rev-vdW-DF2 gives Sn-site Bi (BiSn) (9-fold site) in Sn5NiY3 in P31m (sublattice concentration 1/15) an electronic density of states near the Fermi level (within about 0.4 eV) of 0.605 states/eV per atom.
DFT-PBEsol gives Mo-site Sb (SbMo) (site 3 of 3) in Cr2Mo3W3N8 in P3m1 (16.7% Sb doping) an electronic density of states near the Fermi level (within about 0.4 eV) of 0.470 states/eV per atom.
GFN1-xTB (tight binding) gives Ti7ZrSe8 in Cm (remark: doubtful: it includes the strain energy of another functional's geometry) a mixing enthalpy with respect to Pnma TiSe and Pnma ZrSe of -232.0 meV per atom.
LMBJ gives substitutional Cd (CdS) (site 1 of 2) in S in P3221 (11.1% Cd doping) a calculated max. energy gap near E_F of 1.194 eV and a calculated gap between the highest occupied and lowest unoccupied levels of 1.194 eV. As measured, undoped S (Fddd) has a band gap of 2.5 eV.
DFT-HSE06 gives a neutral Sn-on-Sb antisite defect (SnSb) in a sheet of BiSnSbTe4 (vs. pure elements, 28 atoms/cell) (remark: doubtful: it includes the strain energy of another functional's geometry) a formation energy of 0.01 eV.
DFT-HSE06 gives a neutral Cu-on-Pt antisite defect (CuPt) in Cu5Pt2Ge in Pbam (supercell of 32 atoms) an electronic density of states near the Fermi level (within about 0.4 eV) of 0.256 states/eV per atom.
DFT-PBEsol predicts that RuInO4 in P2/c (remark: not the ground state; doubtful) has an E_f of -1.17 eV per atom.
DFT-r2SCAN gives layered CrLiO2 in R-3m (remark: not the ground state) an a of 2.922 angstrom and a c lattice constant of 14.26 angstrom. In experiments on CrLiO2 (R-3m), a = 2.898, c = 14.423 Å.
LDA (VWN) gives Ir substituting for Rh (site 1 of 5) in Rh12CoNi3 in P4/mmm (8.33% Ir) (remark: doubtful) a total spin magnetic moment of the cell of 6.986 Bohr magnetons.
DFT-HSE06 predicts that Mo3V3Sb2 (10-10) in R32 (d_slab = 8.1 Å) has a workfunction of 4.04 eV.
DFT-r2SCAN predicts that N substituting for S in HgCdSTe in R3m (1 in 7) has a substitutional energy of 3.58 eV.
DFT-r2SCAN gives GaCu4Pd7 (10-10) in P-3m1 (d_slab = 3.7 Å) a mean nearest-neighbour distance of 2.469 angstrom, a slab thickness d between the centres of the outermost atoms of 2.420 angstrom and a separation of the closest pair of atoms of 2.414 angstrom.
DFT-HSE06 gives Cu2NiRh in R-3m a calculated band gap of 0.00 eV.
r2SCAN+rVV10+SOC gives Ga-site Ge (GeGa) in GaCoFeHf in F-43m (sublattice concentration 1/8) an electronic density of states near the Fermi level (within about 0.4 eV) of 0.530 states/eV per atom.
r2SCAN-L gives the neutral Ru vacancy (VRu) in GaPdRuZr in I-4m2 (supercell of 32 atoms) an electronic density of states near the Fermi level (within about 0.4 eV) of 0.415 states/eV per atom.
DFT-r2SCAN predicts that As-site Nb (NbAs) in Ge2As2Te5 in P-3m1 (sublattice concentration 1/8) has a calculated gap between the highest occupied and lowest unoccupied levels of 0.000 eV.